Computed values

Ru4Zn2SnGe (space group P4/mmm) by HSE06 hybrid DFT -> calculated VBM–CBM gap 0.00 eV
AlGaSnI6 (space group R3) by GLLB-SC -> calculated VBM–CBM gap 3.39 eV
Ca2MnO2Cl2 (space group I4/mmm) by r²SCAN+rVV10 -> calculated VBM–CBM gap 0.00 eV
CaScTeSe (space group R3m) by HSE03 -> calculated VBM–CBM gap 0.00 eV
InAl4AsSb4 (space group R3m) by HSE06 hybrid DFT -> calculated VBM–CBM gap 0.54 eV
TeO3 (space group R-3c) by HSE06 hybrid DFT -> calculated VBM–CBM gap 2.92 eV [experiment: optical gap 3.1 eV (at an unstated temperature, by diffuse reflectance)]
Cr3Si-type Mo3Sn by r²SCAN+SOC -> calculated VBM–CBM gap 0.00 eV
Pt3Rh (space group P-6m2) by HSEsol -> calculated VBM–CBM gap 0.00 eV